Calculated properties

r2SCAN run on cubic ruthenium germanide Ru₃Ge (space group Pm3̄m, cubic) finished: C12 = 194.3 GPa, C44 = 16.01 GPa, maximum atom-resolved spin moment = 1.147 μ_B, polycrystalline Poisson's ratio ν (Hill average) = 0.467, polycrystalline longitudinal sound velocity = 4.464 km s⁻¹, transverse acoustic velocity vT in polycrystalline form = 1.112 km s⁻¹
PBEsol run on rhombohedral molybdenum tungsten silicide Mo₃W₃Si₂ (space group R32, rhombohedral), +2% (0001) biaxial strain, out-of-plane dimension fixed finished: DOS within ~0.2 eV of EF = 0.478 states/eV per atom, energy relative to the unstrained structure = 22.12 meV per atom, average in-plane stress (σxx + σyy)/2 (tensile > 0) = 11.64 GPa
r2SCAN-L run on orthorhombic Lu₄PdPtAl₂ intermetallic (space group Pmm2, orthorhombic) (remark: doubtful: it includes the strain energy of another functional's geometry) finished: formation enthalpy = -0.74 eV per atom
PBEsol run on LuBiO4 (space group P21/c), +1% uniaxial strain along [001] finished: cell volume per atom = 13.0 Å³ per atom
TASK run on cubic HgSe (mercury(II) selenide) (space group I4̄3m, cubic) finished: median optical transition energy = 2.875 eV
MACE-MPA-0 (machine-learned potential) run on IrAlO4 (space group P-421m) finished: energy relative to the I41md ordering = -13.49 meV per atom
HSE06+D3(BJ) run on 2H-niobium(IV) selenide, +1.5% [11̄00] uniaxial strain finished: cell volume per atom = 20.7 Å³ per atom; vs experiment: unstrained NbSe2 (P63/mmc): volume 21.44 Å³/atom (diffraction)
GW (G0W0@r2SCAN) run on cubic rubidium lead rhodium fluoride RbPbRhF₆ (space group F4̄3m, cubic), constrained to the RbBaRhF₆ lattice finished: calculated band gap = 3.85 eV
HSE06 run on Rb2Li4UO6 (space group P-3m1) finished: cell volume per atom = 14.0 Å³ per atom
PBEsol run on monoclinic Pb₂Zn₂Se₃Te (space group C2, monoclinic) finished: average of the 4 shortest interatomic distances from the Pb site = 2.987 angstrom
r2SCAN run on orthorhombic Sn₂SeTe (space group Pmn2₁, orthorhombic) finished: reciprocal of the direction-averaged inverse hole effective mass = 0.194 m_0
PET-OMAD-S (machine-learned potential) run on tetragonal MgAu₅Ag₂ intermetallic (space group I4/mmm, tetragonal), +1.5% isotropic strain within the (100) plane finished: energy relative to the unstrained structure = 2.824 meV per atom, average in-plane stress (σxx + σyy)/2 (tensile > 0) = 1.744 GPa
PET-MAD-S 1.6 (machine-learned potential) run on monoclinic Be₂Ge₂P₃Bi (space group C2, monoclinic) finished: bulk modulus B = 73 GPa
HSE06 run on trigonal palladium iridium silicide PdIr₂Si₂ (space group P3̄m1, trigonal) finished: C33 = 213.1 GPa, C44 = 36.14 GPa, polycrystalline Poisson's ratio ν (Hill average) = 0.411, polycrystalline longitudinal sound velocity = 4.610 km s⁻¹, transverse acoustic velocity vT in polycrystalline form = 1.794 km s⁻¹, Debye temperature (elastic) = 249.5 K
HSE06 run on B-tantalum(V) oxide finished: cell volume per atom = 12.0 Å³ per atom; vs experiment: Ta2O5 (Pmmm): volume 12.73 Å³/atom (diffraction)
PBEsol run on Rh2CoPtAl4 (space group R-3m) finished: DOS within ~0.2 eV of EF = 0.504 states/eV per atom, spin polarization near the Fermi level = 19.27 %, maximum atom-resolved spin moment = 0.601 μ_B, Voigt–Reuss–Hill shear modulus = 56.93 GPa, Young's modulus (Voigt–Reuss–Hill average) = 156.1 GPa, C11 = 323.8 GPa
r2SCAN run on La2Cu2AlInGa4 (space group Pmm2), -1.5% biaxial strain in the (100) plane finished: first-shell Ga bond distance (max.) = 3.036 angstrom, ε⊥ (normal to the (100) plane) = 0.909 %
r2SCAN run on tetragonal cadmium zinc oxide Cd₄ZnO₅ (space group I4, tetragonal) finished: cell volume per atom = 12.5 Å³ per atom
rev-vdW-DF2 run on rhombohedral As₂Ga₂S₃Te₃ (space group R3m, rhombohedral), +0.5% isotropic strain within the (0001) plane finished: cell volume per atom = 23.5 Å³ per atom
vdW-DF run on monoclinic vanadium tungsten sulfide VW₂S₆ (space group Cm, monoclinic) finished: calculated band gap = 0.00 eV
MACE-MPA-0 (machine-learned potential) run on BaTa7O9 (space group P4/mmm) finished: formation enthalpy = -2.35 eV per atom
rev-vdW-DF2 run on LiCdBi (space group Cmcm) finished: cell volume per atom = 23.9 Å³ per atom
PET-MAD-S 1.6 (machine-learned potential) run on Mg5S3Te2 (space group Immm) finished: cell volume per atom = 21.0 Å³ per atom
PET-MAD-S 1.6 (machine-learned potential) run on trigonal strontium lithium zinc arsenide Sr₃Li₂Zn₂As₄ (space group P3̄m1, trigonal) finished: minimum optical phonon frequency ω_min at the Γ point (imaginary modes negative) = 39.98 cm^-1
TASK run on Mg2GeO4 (space group Fd-3m) finished: reciprocal of the direction-averaged inverse hole effective mass = 0.843 m_0
r2SCAN run on MgIn2O4 (space group Cmce) finished: cell volume per atom = 12.2 Å³ per atom
PBEsol run on Sc4PtPd2Zn (space group R-3m) (remark: without LO-TO splitting) finished: highest-frequency Γ mode without LO–TO splitting = 243 cm^-1
rVV10 run on C7H8O (space group P21) finished: electron effective mass = 1.78 m_0
r2SCAN run on monoclinic SbTe₂ (space group C2/m, monoclinic), constrained to the AsTe₂ lattice finished: average nearest-neighbor distance = 2.889 angstrom, average of the 5 shortest interatomic distances from the Sb site = 2.981 angstrom
r2SCAN run on Ga4NAs2Sb (space group R3m) finished: DOS within ~0.2 eV of EF = 0.112 states/eV per atom
r2SCAN run on B2Al5P7 (space group R3m), at 2 GPa finished: volumetric strain = -1.930 %
r2SCANh run on monoclinic Pb₂Mg₆Se₇S (space group Cm, monoclinic) finished: calculated band gap = 1.93 eV